DFT results

[GGA-PBEsol] InAl2N3 (space group P-3m1): theoretical E_gap = 2.26 eV
[r²SCAN] Al3ScO6 (space group R3): theoretical E_gap = 5.78 eV
[r²SCAN] CrIn2F4 (space group I4/mmm): theoretical E_gap = 0.00 eV
[GGA-PBE] In2Ru3Mn3C2 (space group Pmmm) (remark: not the ground state): theoretical E_gap = 0.00 eV
[WC] ordered Ga0.5Al0.5N (space group Pmn21): theoretical E_gap = 2.79 eV
[GGA-PBEsol] BiSnCuPd (space group Pmm2): theoretical E_gap = 0.00 eV
[PBE0@PBE] Al3As2Sb (space group P3m1): theoretical E_gap = 1.72 eV
[HSE06@PBE] Mg2CdZnTe4 (space group Pm): theoretical E_gap = 2.15 eV
[B3LYP] ZrAl2BaO6 (space group R32): theoretical E_gap = 4.85 eV
[DFT-LDA] RuSi (space group P213), on the lattice of NiSi: theoretical E_gap = 0.21 eV; vs measured: unstrained RuSi (P213): band gap = 0.26 eV (electrical transport)
[GGA-PBEsol] Sn2TiBa3O9 (space group P-3m1): theoretical E_gap = 2.57 eV
[GGA-PBE] CdZnO2 (space group P3m1) (remark: doubtful: the gap is so narrow that the bands may be crossed or inverted): theoretical E_gap = 0.03 eV